First-principles data

Calculations on tetragonal Sc2PdCu (space group P4/mmm) with GGA-PBEsol yield a V/N of 17.0 Å³/atom.

Calculations on tetragonal Sc2TiPd (space group P4/mmm) with MS2 yield an E_form of -0.34 eV/atom.

With rVV10, we obtain for triclinic C3H7AsO2 (space group P-1) a calculated minimum direct energy gap of 4.008 eV.

With HSE, we obtain for hexagonal Mn3P (space group P6322) (remark: not the ground state) a maximum spin magnetic moment on a single atom of 3.190 μ_B.

With AM05, we obtain for orthorhombic FePt2Zn (space group Pmmm) (magnetic ordering: UUD) a magnetization M of 0.29 μ_B/atom.

Calculations on trigonal VSn4Te10 (space group P-3m1) with PBEsol+DMFT yield a max. long-lived d moment (PM state) of 2.643 μ_B and a maximum instantaneous local moment of a d shell of 2.931 μ_B.

Calculations on trigonal Co5Pd4Ni (space group P3m1) (+1% axial strain in the [1-100] direction) with GGA-PBEsol yield a V/N of 12.3 Å³/atom.

Calculations on Mg3La3Pt2Ni (space group P-62m) with PET-OMat-S (machine-learned potential) yield an arithmetic mean of the Voigt and Reuss shear moduli of 21.84 GPa, a Hill-averaged Young's modulus of 58.86 GPa, an elastic tensor component C11 of 83.39 GPa, an elastic tensor component C12 of 44.83 GPa, an elastic tensor component C13 of 58.61 GPa and an elastic tensor component C33 of 94.98 GPa.

With SG4, we obtain for monoclinic Sr2Ni2SnSi3 (space group Cm) a mean density of states in a window of roughly ±0.4 eV centred on EF of 0.458 states/eV per atom.

With MACE-MPA-0 (machine-learned potential), we obtain for tetragonal Sr2CdAl7 (space group P-4m2) a bulk modulus K of 52 GPa.

With HSE, we obtain for Ag2ScAlSTe3 (space group P1) an E_form of -0.76 eV/atom.

Calculations on tetragonal CrCo4Ga3 (space group P4/mmm) with GGA-PBEsol yield an arithmetic mean of the Voigt and Reuss shear moduli of 75.72 GPa, a Hill-averaged Young's modulus of 202.7 GPa, an elastic tensor component C11 of 269.4 GPa, an elastic tensor component C12 of 164.8 GPa, an elastic tensor component C13 of 194.2 GPa and an elastic tensor component C33 of 237.0 GPa.

With WC, we obtain for tetragonal NiIrCu6 (space group P4/mmm) (+2% biaxial strain in (001), no Poisson relaxation) a mean density of states in a window of roughly ±0.2 eV centred on EF of 0.758 states/eV per atom.

Calculations on monoclinic Sc4As2SbSe (space group P2/m) ((001) plane strained biaxially by +3.6%) with r²SCAN yield an a-axis lattice constant of 7.086 angstrom, a b of 4.078 angstrom, a lattice parameter c of 6.722 angstrom, a density ρ of 4.838 g/cc, an average nearest-neighbor distance ⟨dNN⟩ of 2.798 angstrom and a min. As–1NN distance of 2.763 angstrom.

With r2SCAN+D3(BJ), we obtain for CdI2-type SiS2 (space group P-3m1) (+4.5% shear strain between [0001] and [11-20]) a calculated minimum direct energy gap of 2.289 eV.

Calculations on orthorhombic Rb2TlAs (space group Amm2) with GGA-PBEsol (remark: without LO-TO splitting) yield a top zone-centre optical mode of 154 cm^-1.

Calculations on orthorhombic ZrCuAl (space group Imma) with HISS yield a mean density of states in a window of roughly ±0.2 eV centred on EF of 0.364 states/eV per atom, a spin polarisation near the Fermi level of 1.01 %, an arithmetic mean of the Voigt and Reuss shear moduli of 83.20 GPa, a Hill-averaged Young's modulus of 203.9 GPa, a maximum spin magnetic moment on a single atom of 0.847 μ_B and a Voigt-Reuss-Hill Poisson ratio ν_VRH of 0.226.

Calculations on B1 aluminum nitride (-0.75% axial strain in the [001] direction) with GGA-PBEsol yield a V/N of 8.2 Å³/atom. When unstrained AlN (P63mc) is measured, the volume is 10.43 Å³/atom (diffraction).

Calculations on orthorhombic Mo3Ga4 (space group Immm) with PET-OMat-S (machine-learned potential) yield a lowest zone-centre optic mode frequency (negative when imaginary) of -84.00 cm^-1.

Calculations on trigonal GePb8C3 (space group P3m1) ((0001) plane strained biaxially by +1%) with rev-vdW-DF2 yield a mean density of states in a window of roughly ±0.4 eV centred on EF of 0.429 states/eV per atom, an energy relative to the unstrained structure of 1.255 meV atom⁻¹ and a mean in-plane normal stress in the tension-positive convention of 0.913 GPa.

With RPA@r2SCAN, we obtain for InAlTe2 (space group R-3m) an E_form of -0.41 eV/atom.

With r²SCAN, we obtain for orthorhombic Sn5Pb2Si3 (space group Imm2) ((001) plane strained biaxially by +1%) a V/N of 31.5 Å³/atom.

Calculations on TiNb2NiSi4 (space group Pm) with GGA-PBEsol yield a mean distance between the Nb site and its first-shell neighbors of 2.864 angstrom.

With r²SCAN, we obtain for rhombohedral RuAuF6 (space group R-3) a calculated band gap Eg of 0.22 eV.

Calculations on tetragonal Ca2Nb2Ni11Pd (space group I4/mmm) with SevenNet-0 (machine-learned potential) yield an arithmetic mean of the Voigt and Reuss shear moduli of 40.98 GPa, a Hill-averaged Young's modulus of 110.5 GPa, an elastic tensor component C11 of 170.8 GPa, an elastic tensor component C12 of 72.23 GPa, an elastic tensor component C13 of 110.3 GPa and an elastic tensor component C33 of 174.2 GPa.

Calculations on ScAgSe2 (space group P3m1) with sX-LDA yield a calculated band gap Eg of 1.99 eV.

With HISS+SOC, we obtain for monoclinic Sc2TaC2 (space group C2/c) ((001) plane strained biaxially by -3%) a mean density of states in a window of roughly ±0.2 eV centred on EF of 0.227 states/eV per atom, an energy relative to the unstrained structure of 32.08 meV atom⁻¹ and a mean in-plane normal stress in the tension-positive convention of -12.58 GPa.

Calculations on hexagonal CsPbSiO3F (space group P-6m2) with GW (G₀W₀@HSE06) yield a calculated minimum direct energy gap of 5.875 eV.

Calculations on hexagonal Eu2AgAuAs2 (space group P-6m2) with r²SCAN yield a magnetization M of 2.33 μ_B/atom.

Calculations on GaScO3 (space group R3m) with rev-vdW-DF2 yield a V/N of 11.8 Å³/atom.

Calculations on rhombohedral Ag7Cu (space group R-3m) ((0001) plane strained biaxially by -2%) with r²SCAN yield a lattice strain perpendicular to the (0001) planes of 1.839 %.

Calculations on K4Li2AlGaP4 (space group I222) (at 4 GPa) with GGA-PBEsol yield an electron effective mass m* of 0.77 m₀.